DFT results

[r2SCAN+rVV10] Y3Pd2 (R-3): volume = 24.2 Å³/atom
[hybrid DFT (HSE06)] ZnSiO3 (Cmme): volume = 14.0 Å³/atom [experiment: ZnSiO3 (C2/c): volume = 11.05 Å³/atom (diffraction)]